First-principles data

palladium(II) metaarsenate (PdAs2O6) (space group P-31m, No. 162), at 600 K by DFT (r2SCAN) → phonon thermal conductivity along the a axis 11 W/(m K), κL,b 11 W/(m K), lattice thermal conductivity along [001] 6.1 W/(m K)
HfZr2Ni4Bi2Sb2 (space group I-42m, No. 121), at 300 K by DFT (r2SCAN) → κph 6.0 W/(m K), lattice thermal conductivity κ_pure of isotopically pure material 6.1 W/(m K), κ_lat (grain size 100 nm) 3.3 W/(m K), thermal diffusivity of the lattice 3.2 mm²/s, heat capacity at constant volume (Cv) 1.90 MJ/(m³ K), heat-capacity-weighted relative anharmonic linewidth (% of phonon frequency) 0.72
Zn3CrN4 (space group Pmn21), at 600 K by DFT (r2SCAN) → κph 13 W/(m K), lattice thermal conductivity κ_pure of isotopically pure material 13 W/(m K), κ_lat (grain size 100 nm) 5.9 W/(m K), thermal diffusivity of the lattice 3.7 mm²/s, heat capacity at constant volume (Cv) 3.35 MJ/(m³ K), heat-capacity-weighted relative anharmonic linewidth (% of phonon frequency) 3.5
manganese titanium oxide Mn2TiO6 (space group P-31m, No. 162), at 300 K by r²SCAN+U → κph 16 W/(m K), lattice thermal conductivity κ_pure of isotopically pure material 16 W/(m K), κ_lat (grain size 100 nm) 10 W/(m K), thermal diffusivity of the lattice 5.1 mm²/s, heat capacity at constant volume (Cv) 3.09 MJ/(m³ K), heat-capacity-weighted relative anharmonic linewidth (% of phonon frequency) 1.2
kosmochlor (NaCrSi2O6), at 300 K by r²SCAN+U → phonon thermal conductivity along the a axis 7.8 W/(m K), κL,b 8.5 W/(m K), lattice thermal conductivity along [001] 12 W/(m K)
strontium selenide SrSe2 (space group I4/mcm, No. 140), at 300 K by r²SCAN+rVV10 → κph 3.3 W/(m K), lattice thermal conductivity κ_pure of isotopically pure material 3.3 W/(m K), κ_lat (grain size 100 nm) 2.6 W/(m K), thermal diffusivity of the lattice 2.2 mm²/s, heat capacity at constant volume (Cv) 1.46 MJ/(m³ K), heat-capacity-weighted relative anharmonic linewidth (% of phonon frequency) 2.0
HoAsS (space group Pnma, No. 62), at 300 K by DFT (r2SCAN) (remark: metallic, and in good metals electrons carry most of the heat; the lattice part leaves out scattering by electrons, so may be too high) → phonon thermal conductivity along the a axis 4.2 W/(m K), κL,b 12 W/(m K), lattice thermal conductivity along [001] 11 W/(m K)
double perovskite Sr2FeSbO6 (space group P21/c, No. 14), at 600 K by r²SCAN+U → phonon thermal conductivity along the a axis 1.9 W/(m K), κL,b 1.9 W/(m K), lattice thermal conductivity along [001] 1.8 W/(m K)
InGeNbO6 (space group P42nm), at 300 K by DFT (r2SCAN) → κph 11 W/(m K), lattice thermal conductivity κ_pure of isotopically pure material 11 W/(m K), κ_lat (grain size 100 nm) 7.1 W/(m K), thermal diffusivity of the lattice 4.1 mm²/s, heat capacity at constant volume (Cv) 2.74 MJ/(m³ K), heat-capacity-weighted relative anharmonic linewidth (% of phonon frequency) 1.9
cadmium beryllium selenide CdBeSe2 (space group Cm, No. 8), at 600 K by DFT (r2SCAN) → phonon thermal conductivity along the a axis 2.5 W/(m K), κL,b 3.5 W/(m K), lattice thermal conductivity along [001] 2.9 W/(m K)
ordered BaSe0.25S0.75 (space group P2/m, No. 10), at 300 K by r²SCAN+rVV10 → κph 3.9 W/(m K), lattice thermal conductivity κ_pure of isotopically pure material 3.9 W/(m K), κ_lat (grain size 100 nm) 2.5 W/(m K), thermal diffusivity of the lattice 3.2 mm²/s, heat capacity at constant volume (Cv) 1.21 MJ/(m³ K), heat-capacity-weighted relative anharmonic linewidth (% of phonon frequency) 2.4
Sr2VN3 (space group C2/c), at 300 K by DFT (r2SCAN) → phonon thermal conductivity along the a axis 2.2 W/(m K), κL,b 1.6 W/(m K), lattice thermal conductivity along [001] 1.6 W/(m K)
InSiTe3 (space group C2/m, No. 12), at 300 K by r²SCAN+rVV10 → phonon thermal conductivity along the a axis 3.1 W/(m K), κL,b 2.9 W/(m K), lattice thermal conductivity along [001] 1.1 W/(m K); vs measured: InSiTe3 (P-3): thermal conductivity = 0.75 W/(m K) (polycrystal, 95% dense, 295 K, laser flash)
manganese titanium selenide Mn3TiSe6 (space group R3, No. 146), at 300 K by DFT (r2SCAN) (remark: metallic, and in good metals electrons carry most of the heat; the lattice part leaves out scattering by electrons, so may be too high) → κph 1.9 W/(m K), lattice thermal conductivity κ_pure of isotopically pure material 2.0 W/(m K), κ_lat (grain size 100 nm) 1.5 W/(m K), thermal diffusivity of the lattice 1.0 mm²/s, heat capacity at constant volume (Cv) 1.86 MJ/(m³ K), heat-capacity-weighted relative anharmonic linewidth (% of phonon frequency) 3.2
MgGe2O5 (space group P-1, No. 2), at 300 K by DFT (r2SCAN) → phonon thermal conductivity along the a axis 8.7 W/(m K), κL,b 8.9 W/(m K), lattice thermal conductivity along [001] 7.8 W/(m K)
strontium magnesium antimonide Sr2MgSb2 (space group Cmc21, No. 36), at 300 K by r²SCAN+rVV10 → phonon thermal conductivity along the a axis 2.6 W/(m K), κL,b 1.6 W/(m K), lattice thermal conductivity along [001] 2.0 W/(m K)